DFT results

1. α-cristobalite germanium oxide: DFT (PBE) theoretical band gap 3.2 eV [observed: GeO2 (rutile, P42/mnm): band gap 4.68 eV]
2. Pb2SeS, sheet: hybrid DFT (HSE06) theoretical band gap 2.7 eV
3. 2H-lead diiodide in P-3m1, two-dimensional (2D) nanosheet, 4-layer stack: DFT (LDA) theoretical band gap 2.1 eV [observed: bulk PbI2 (P-3m1): band gap 2.55 eV]
4. vacancy-ordered double perovskite rubidium hexaiodoplatinate(IV), (111) face, 6.4-Å-thick slab: HSE06@PBE theoretical band gap 1.7 eV [observed: bulk Rb2PtI6 (Fm-3m): band gap 1.33 eV (powder)]
5. Sn2Ti2S4Te3Se, two-dimensional (2D) nanosheet: PW91 theoretical band gap 0.0 eV
6. hafnium orthosilicate in Cmmm, (010) face, 16.3-Å-thick slab: DFT (PBE) theoretical band gap 1.5 eV [observed: bulk HfSiO4 (amorphous): band gap 6.0 eV]
7. FeNiB2 in P21/m, (010) surface, 7.5 Å film: rev-vdW-DF2 (remark: doubtful: the gap is so narrow that the bands may be crossed or inverted) theoretical band gap 0.1 eV
8. cesium lead tin iodide (Cs2PbSnI6) in P4/mmm: HSE03 theoretical band gap 0.8 eV [observed: Cs2PbSnI6 (alloy, Pnma): band gap 1.35 eV (film, optical absorption onset)]
9. InGaO3 in R3c: HSE06@PBE theoretical band gap 3.3 eV [observed: InGaO3 (β-Ga2O3 type, C2/m): band gap 3.3 eV (approximate)]
10. Li2CS3 in C2/c: DFT (r2SCAN) theoretical band gap 1.8 eV
11. orthorhombic CsPbBr3 in Pnma, (010) surface, 9.1 Å film: hybrid DFT (HSE06) theoretical band gap 4.1 eV
12. Al3As2Sb in Imm2: WC theoretical band gap 1.0 eV
13. aurivilliusite (Hg2OI), two-dimensional (2D) nanosheet, 1-layer: PBE+D3(BJ) (remark: doubtful: the cell's symmetry or starting geometry may have kept it from a lower structure) theoretical band gap 1.3 eV
14. HgCd2SeTe2 in P3m1, (11-20) face, 6.7-Å-thick slab: hybrid DFT (HSE06) theoretical band gap 1.9 eV
15. magnesium cadmium telluride (MgCdTe2) in R3m, (11-20) face, 4.6-Å-thick slab: HSE06@PBE theoretical band gap 3.0 eV
16. Ge5Si in P3m1, (11-20) face, 4.0-Å-thick slab passivated with hydrogen: hybrid DFT (HSE06) theoretical band gap 2.6 eV
17. elemental silicon-I: GW (G0W0@PBE) theoretical band gap 1.0 eV [observed: band gap 1.12 eV (diamond, 300 K)]
18. Ga2SeS in P3m1, two-dimensional (2D) nanosheet, 2-layer stack: HSE06@PBE theoretical band gap 2.5 eV
19. D022 titanium trialuminide, (100) face, 5.7-Å-thick slab: DFT (PBE) theoretical band gap 0.0 eV [observed: bulk TiAl3 (phase not stated): band gap 0 eV (metallic, no gap)]
20. 4H-elemental silver, (0001) face, 7.0-Å-thick slab: PBE+SOC theoretical band gap 0.0 eV [observed: bulk Ag (phase not stated): band gap 0 eV (a metal, no gap)]
21. B4N3P in R-3m, two-dimensional (2D) nanosheet, 1-layer: HSE06@PBE theoretical band gap 4.4 eV
22. AgScP2S6 in P-31c, two-dimensional (2D) nanosheet, 1-layer: hybrid DFT (HSE06) theoretical band gap 3.1 eV
23. TiCoSi in Pnma, (100) surface, 12.2 Å film: DFT (PBE) theoretical band gap 0.0 eV
24. sodium indium telluride (NaInTe2) in I4/mcm, (101) face, 10.8-Å-thick slab: PBEsol+D3(BJ) theoretical band gap 0.9 eV